DFT results

Li8TiS6 in P63cm by AMSET (on r²SCAN's bands) → photodiode electron mobility μn 1.0 cm² V⁻¹ s⁻¹, μp in the photodiode 4.7 cm² V⁻¹ s⁻¹
Ca2UO5 in P21/c, (001) surface by r2SCAN → surface energy γ 0.87 J/m²
Ba2P2Se6 in P21/c by DD-RSH-CAM with spin-orbit coupling → computed energy band gap 3.70 eV
ZrGe2O6 in P-31m by HSE06 → computed energy band gap 5.36 eV
Re3Ni4 in I4/mmm, (105) surface, no spin by r2SCAN → surface energy γ 2.73 J/m²
Y2Zr3Si4 in P41212 by r2SCAN → bulk modulus B 116 GPa
Ca5B3N6 in Im-3m by G₀W₀@r²SCAN → G0W0 band narrowing at the Fermi level (r2SCAN starting point) -25 %, G0W0 occupied bandwidth (r2SCAN starting point) 1.45 eV, Z(EF) from r2SCAN-based G0W0 0.617
ordered In0.5GaAl0.5O3 in C2/c by r2SCAN → computed direct band gap 2.79 eV
MnZrO3 in R3c by r²SCAN, with HSE06's ε∞ → maximum thickness-extensional electromechanical coupling k_t² 0.4 %, maximum longitudinal piezoelectric voltage coefficient 17.7 mV m/N, maximum energy harvesting figure of merit e31,f²/ε 2.9 GPa, maximum thickness-shear mode (TSM) coupling k² 2.3 %
YWN2 in P-1 by r²SCAN+rVV10 → density ρ 10.61 g/cm3, decomposition energy (negative if stable) 189 meV per atom, E_coh per atom 6.72 eV per atom
rock salt barium oxide, (100) surface plane by r²SCAN+rVV10 → surface energy γ 0.53 J/m²
Co4GaGe3 in R3, (10-11) surface by r2SCAN → surface energy γ 1.41 J/m²
HfNiAl in P-62m by r2SCAN → computed energy band gap 0.00 eV
Ca2HoTaO6 in P21/c by r2SCAN (remark: 4f moments left out) → magnetic moment 0.00 μB per atom
FeNiAl5 in Amm2 by r2SCAN → lowest principal value of ρe-ph at 300 K from the r2SCAN functional 34.97 μΩ cm
Tb2NCl2 in P-3m1 by r²SCAN+D4 → average volume per atom 20.8 Å^3/atom
CoSn4 in P4/nbm by r²SCAN+rVV10 → density ρ 8.09 g/cm3, E_coh per atom 3.72 eV per atom, electronic density of states at the Fermi level N(EF) 0.368 per eV per atom
CaPtIn2 in Cmcm by Ziman's formula (on r²SCAN's electron-phonon coupling, with PBEsol's spin-orbit correction) → relative increase in electron-phonon resistivity with temperature at 300 K in r²SCAN (spin-orbit correction included, if any) 0.348 % per K
CdPo (cadmium polonide) in F-43m by r2SCAN → average volume per atom 38.6 Å^3/atom; vs lab value: volume = 37.01 Å³/atom (diffraction)
LiBa2CuN2 in P4_2/mnm by r²SCAN+rVV10 → density ρ 5.24 g/cm3, decomposition energy (negative if stable) 30 meV per atom, E_coh per atom 3.82 eV per atom, electronic density of states at the Fermi level N(EF) 0.12 per eV per atom
HfTi4N4 in C2/m by r2SCAN → elastic shear modulus 130 GPa, Young's modulus of elasticity 330 GPa
La2SeCl2 in R-3m by r²SCAN+D4 → magnetic moment 0.00 μB per atom
NaHg7 in Fm-3m, (111) surface by r2SCAN → surface energy γ 0.25 J/m²
GdCuO2 in R-3m by r²SCAN+U → density ρ 6.54 g/cm3, decomposition energy (negative if stable) 19 meV per atom
schafarzikite-type zinc antimonite by derived from AMSET without the carriers' screening of phonons (r²SCAN's bands fitted to HSE06's, with spin-orbit coupling), and from the phonons' Boltzmann equation (r²SCAN) → figure of merit zT at 900 K and optimal electron doping, with κl scaled from its 300 K value 0.41
YCuOSe in P4/nmm by r2SCAN → elastic shear modulus 39 GPa, Young's modulus of elasticity 103 GPa
chalcopyrite BeSiAs2 by HSE06 → κL along a at 300 K (HSE06, BTE) 137.28 W/m·K, κL along b at 300 K (BTE, HSE06) 137.28 W/m·K, phonon thermal conductivity along c at 300 K from Boltzmann transport calculations with the HSE06 hybrid functional 140.45 W/m·K, phonon mean-free-path at a normalised accumulated thermal conductivity of 0.5 at 300 K (Peierls–Boltzmann equation, HSE06) 437.2 nm, HSE06-BTE average κ_lat at 300 K with no isotope scattering 139.75 W/m·K, four-phonon scattering fraction for heat-carrying phonons at 300 K (BTE, HSE06) 14.5 %
La2Zr2O7 in C2/m, (021) surface by r2SCAN → IP 6.24 eV
SrCa3Hf4O12 in Pm by r²SCANh → computed direct band gap 5.87 eV, density ρ 7.17 g/cm3, decomposition energy (negative if stable) 8 meV per atom
Mn(BF4)F in C2/c, (010) surface plane by r²SCAN+U → surface energy γ 0.30 J/m²
La3ScS6 in R-3 by r2SCAN → electronic part of the relative permittivity at the r²SCAN level 5.72
ZrGeO4 (zirconium germanate) in I4_1/amd by HSE06, on the structure from r²SCAN, of the electrons alone, at long wavelengths → birefringence at the HSE06 level 0.094, refractive index from the HSE06 hybrid functional 1.980